Task: estimate the DFT (r2SCAN) result for TaRh2Ir (I4/mmm, no. 139).
Answer: volume 14.7 Å³/atom

Task: estimate the DFT (r2SCAN) result for KLi5Sn2 (R-3m, no. 166).
Answer: volume 22.9 Å³/atom

Task: estimate the DFT (r2SCAN) result for CaBeSi (P4/nmm, no. 129).
Answer: volume 18.1 Å³/atom

Q: What does DFT (r2SCAN) give for TaWSi (P-62m, no. 189)?
A: The volume is 15.3 Å³/atom.

Task: estimate the r2SCAN+rVV10 result for K2Tl2SiTe4 (Cc, no. 9).
Answer: volume 35.5 Å³/atom

Task: estimate the DFT (r2SCAN) result for Hf2TiIn4 (P4/mbm, no. 127).
Answer: volume 22.9 Å³/atom

Task: estimate the DFT (r2SCAN) result for LiMg2TcN4 (Pmn21, no. 31).
Answer: volume 12.5 Å³/atom

Task: estimate the DFT (r2SCAN) result for BaCuH3 (Pm-3m, no. 221).
Answer: volume 11.9 Å³/atom

Task: estimate the optB86b-vdW result for NbSe2I2 (C2/m, no. 12).
Answer: volume 29.9 Å³/atom

Q: What does r2SCAN+rVV10 give for Sr2RhH5 (I4mm, no. 107)?
A: The volume is 13.5 Å³/atom.

Task: estimate the r2SCAN+D4 result for RhTe3 (Pnma).
Answer: volume 27.9 Å³/atom

Task: estimate the DFT (PBEsol) result for ScZrGe (P4/nmm, no. 129).
Answer: volume 19.4 Å³/atom

In the lab, BiSe (Fm-3m) shows a volume of 26.87 Å³/atom (diffraction).
Q: What does r2SCAN+rVV10 give for nevskite (bismuth monoselenide) (P-3m1, no. 164)?
A: The volume is 30.1 Å³/atom.

Q: What does DFT (r2SCAN) give for AgCd4P3 (I-4m2, no. 119)?
A: The volume is 22.5 Å³/atom.

Q: What does DFT (r2SCAN) give for Rb2AgCl (Cmcm)?
A: The volume is 38.7 Å³/atom.

Q: What does DFT (r2SCAN) give for Ca3Cu2FeN4 (Pmmm, no. 47)?
A: The volume is 14.2 Å³/atom.

Task: estimate the DFT (PBE) result for SrPt3AlSi (P-6m2, no. 187).
Answer: volume 18.2 Å³/atom

Q: What does DFT (r2SCAN) give for Zr3MoC4 (C2/m)?
A: The volume is 12.2 Å³/atom.

Q: What does DFT (r2SCAN) give for Ti2IrH2 (I4/mmm, no. 139)?
A: The volume is 10.2 Å³/atom.

Task: estimate the r2SCAN+rVV10 result for BaMgSn (P4/nmm, no. 129).
Answer: volume 32.7 Å³/atom

Q: What does r2SCAN+rVV10 give for Li2CoScO4 (R-3m)?
A: The volume is 8.9 Å³/atom.

Q: What does r2SCAN+rVV10 give for CsSn5 (P6/mmm)?
A: The volume is 33.0 Å³/atom.

Task: estimate the DFT (r2SCAN) result for ThPtCd (P-62m, no. 189).
Answer: volume 23.0 Å³/atom

Task: estimate the DFT (r2SCAN) result for NaLi3PdH4 (I4mm, no. 107).
Answer: volume 10.4 Å³/atom

Q: What does DFT (r2SCAN) give for Na2BiAuCl6 (R3)?
A: The volume is 26.9 Å³/atom.

Task: estimate the DFT (r2SCAN) result for Pb2WO5 (Cc).
Answer: volume 15.2 Å³/atom

Task: estimate the DFT (r2SCAN) result for Li4O (R-3m, no. 166).
Answer: volume 12.0 Å³/atom

Task: estimate the DFT (r2SCAN) result for lithium hexafluorotantalate (R-3, no. 148).
Answer: volume 13.4 Å³/atom

Task: estimate the DFT (PBE) result for Hf2Ir2GeTe (P-4m2).
Answer: volume 20.4 Å³/atom

Q: What does DFT (r2SCAN) give for Sc3PbC (Pm-3m, no. 221)?
A: The volume is 18.8 Å³/atom.

Q: What does DFT (r2SCAN) give for Ti2Nb2CuGe (F222, no. 22)?
A: The volume is 16.1 Å³/atom.

Q: What does DFT (r2SCAN) give for ZrNbB2P (P3m1, no. 156)?
A: The volume is 12.5 Å³/atom.